Calculated properties

Within PBE, tetragonal Ga4Pd4ZrSr (P4mm) ((001) in-plane biaxial strain of -4.5%, no out-of-plane cell relaxation) is found to have a density of states within about 0.2 eV of the Fermi level of 0.567 states/eV per atom, an energy relative to the unstrained cell of 55.03 meV/atom and a mean in-plane stress, positive in tension of -11.36 GPa. Within r2SCAN, CaF2-type CoSi2 (+3% [111] uniaxial strain, lateral dimensions fixed) is found to have a density of states within about 0.2 eV of the Fermi level of 0.336 states/eV per atom, a mean Fermi velocity of 7.557 10⁵ m/s, an energy relative to the unstrained cell of 10.42 meV/atom and a uniaxial stress, positive in tension of 8.867 GPa. Within WC, tetragonal NbTiN2 (P4/mmm) ((001) in-plane biaxial strain of -1.6%) is found to have a density of states within about 0.2 eV of the Fermi level of 0.450 states/eV per atom, a mean Fermi velocity of 7.861 10⁵ m/s, an energy relative to the unstrained cell of 12.20 meV/atom and a mean in-plane stress, positive in tension of -12.59 GPa. Within PBEsol, MoPt2-type Ni2Cr (Immm) is found to have a density of states within about 0.2 eV of the Fermi level of 0.941 states/eV per atom and a mean Fermi velocity of 2.822 10⁵ m/s. tetragonal CuHgAs (P4/nmm) (at 3 GPa) was studied in PBE, where its density of states within about 0.2 eV of the Fermi level equals 0.333 states/eV per atom. rhombohedral Al2CuAg (R3m) was studied in r2SCAN, where its density of states within about 0.2 eV of the Fermi level equals 0.263 states/eV per atom. rhombohedral Bi2Mn3Zr3 (R32) (at the lattice parameters of Zr3Mo3Bi2) was studied in r2SCAN, where its density of states within about 0.2 eV of the Fermi level equals 0.867 states/eV per atom, its spin polarisation near the Fermi level equals -3.88 % and its largest spin moment on one atom equals 3.571 μB. Within r2SCAN, HfNiGe2Si2 (C2) is found to have a density of states within about 0.2 eV of the Fermi level of 0.464 states/eV per atom. cubic Li3Si (Pm-3m) was studied in PBE, where its density of states within about 0.2 eV of the Fermi level equals 0.483 states/eV per atom and its mean Fermi velocity equals 6.931 10⁵ m/s. tetragonal ZnAgOsTa (P4mm) (at 8 GPa) was studied in PBE, where its density of states within about 0.2 eV of the Fermi level equals 0.511 states/eV per atom and its mean Fermi velocity equals 3.943 10⁵ m/s. orthorhombic NiSrOTe (Cmcm) (at 6 GPa) was studied in PBEsol (remark: doubtful: the average over energy may be far from the value at the Fermi level itself, and can even change the other way), where its density of states within about 0.2 eV of the Fermi level equals 0.336 states/eV per atom. Within MS2, hexagonal ReWS2Te2 (P-6m2) is found to have a density of states within about 0.2 eV of the Fermi level of 0.384 states/eV per atom. monoclinic SbGaSe2Te (C2/m) ((100) in-plane biaxial strain of +3%) was studied in PBE+D3(BJ) (remark: doubtful), where its density of states within about 0.2 eV of the Fermi level equals 0.278 states/eV per atom and its energy relative to the unstrained cell equals 9.979 meV/atom. Within PBE, tetragonal MoReO6 (P4/mmm) ((001) in-plane biaxial strain of +2.4%, no out-of-plane cell relaxation) is found to have a density of states within about 0.2 eV of the Fermi level of 0.169 states/eV per atom, an energy relative to the unstrained cell of 28.60 meV/atom and a mean in-plane stress, positive in tension of 13.04 GPa. Within WC, cubic IrSi (Pm-3m) is found to have a density of states within about 0.2 eV of the Fermi level of 1.131 states/eV per atom. trigonal PbGe2SnTe5 (P3m1) (at 1 GPa) was studied in vdW-DF (remark: doubtful), where its density of states within about 0.2 eV of the Fermi level equals 0.473 states/eV per atom. trigonal GaCuO2 (P3m1) was studied in r2SCAN+D3(BJ)-ATM, where its density of states within about 0.2 eV of the Fermi level equals 0.336 states/eV per atom, its mean Fermi velocity equals 1.394 10⁵ m/s, its spin polarisation near the Fermi level equals -53.00 % and its largest spin moment on one atom equals 0.131 μB. Within r2SCAN+rVV10, tetragonal Nb2CaBaO6 (P4/mmm) ((001) in-plane biaxial strain of -4.5%) (remark: doubtful) is found to have a density of states within about 0.2 eV of the Fermi level of 0.232 states/eV per atom. Within r2SCAN, PtPdSi2 (Pmn21) (at 6 GPa) is found to have a density of states within about 0.2 eV of the Fermi level of 0.217 states/eV per atom. tetragonal Ru2CaSrO6 (P4/mmm) (at 12 GPa) was studied in revPBE (remark: doubtful), where its density of states within about 0.2 eV of the Fermi level equals 0.452 states/eV per atom and its largest spin moment on one atom equals 1.111 μB. In the lab, BiMn (P63/mmc) shows an ordered moment of 4.18 μB (for Mn, 10 K, neutron powder diffraction). hexagonal BiMn (P6_3/mmc) was studied in r2SCAN, where its density of states within about 0.2 eV of the Fermi level equals 0.388 states/eV per atom, its mean Fermi velocity equals 5.911 10⁵ m/s, its spin polarisation near the Fermi level equals -2.11 % and its largest spin moment on one atom equals 3.786 μB. Within PBE, HfNbGe4 (F222) (-1.5% biaxial strain in the (001) plane) is found to have a density of states within about 0.2 eV of the Fermi level of 0.308 states/eV per atom, an energy relative to the unstrained cell of 5.838 meV/atom and a mean in-plane stress, positive in tension of -3.746 GPa. Within PBE, orthorhombic CoFeAs2 (Pmn2_1) ((001) in-plane biaxial strain of -2.4%) (remark: doubtful) is found to have a density of states within about 0.2 eV of the Fermi level of 0.324 states/eV per atom. rhombohedral Sb ((10-10) in-plane biaxial strain of -2%) was studied in PBE (remark: doubtful), where its density of states within about 0.2 eV of the Fermi level equals 0.073 states/eV per atom.